DFT results

## monoclinic Ca₃CuAg [P2₁/m], neutral Cu vacancy (V_Cu), Cu-rich regime
r2SCAN+rVV10 results
defect formation energy: 0.66 eV

## orthorhombic Sr₂Sn [Pnma], temperature: 300
Boltzmann equation in r2SCAN results
average lattice thermal conductivity at 300 K from the Boltzmann transport equation with r2SCAN: 1.06 W/(m·K)
smallest eigenvalue of the κL tensor at 300 K (r2SCAN-BTE): 1.02 W/(m·K)
max-to-min anisotropy ratio of the phonon thermal conductivity at 300 K from r²SCAN BTE calculations: 1.06
average frequency-normalised phonon linewidth at 300 K (Boltzmann transport, r2SCAN): 2.04 %
wave-like tunneling fraction of the lattice thermal conductivity at 300 K from the Boltzmann transport equation with r2SCAN: 11.88 %

## NiRhAl2 [P4/mmm]
r2SCAN results
B0: 194 GPa

## cubic FeZr₃₁N₃₂ [Pm-3m]
r2SCAN results
volume: 12.0 A^3/atom

## trigonal NaScP₂S₆ [P-31c]
r2SCAN results
volume: 23.2 A^3/atom

## Li5Ca2Zn12 [R-3m]
r2SCAN+rVV10 results
degree of elongation of the equilibrium particle shape: 1
Wulff shape flatness: 1.033
surface area fraction of the dominant form on the equilibrium crystal shape: 28 %
area-weighted mean surface energy from the Wulff construction: 1.03 J/m2
energy of formation of a 5 nm nanocrystal: -0.081 eV/atom
sphericity Ψ of the equilibrium particle shape: 0.97

## tetragonal SrCo₂Nb₂O₈ [I4₁/acd]
r2SCAN+U results
volume: 13.3 A^3/atom

## tetragonal CuAl₃As₂Se₂ [P-4m2]
r2SCAN+rVV10 results
B0: 75 GPa

## monoclinic SiCCl₃F₃ [C2/m]
HSE06 results
formation energy: -1.52 eV/atom

## calcite-type vanadium(III) borate
HSE06 results
magnetization M: 0.40 μ_B/atom
expt.: saturation moment per atom 0.362 μB (single crystal, static magnetisation)

## τ-Sc₂Ni₂₁B₆
r2SCAN results
formation energy: -0.36 eV/atom

## tetragonal Ca₂Ge₇O₁₆ [P-4b2], neutral Ge vacancy (V_Ge)
PBE0 results
total magnetic moment change ΔM upon vacancy formation: 0.00 μB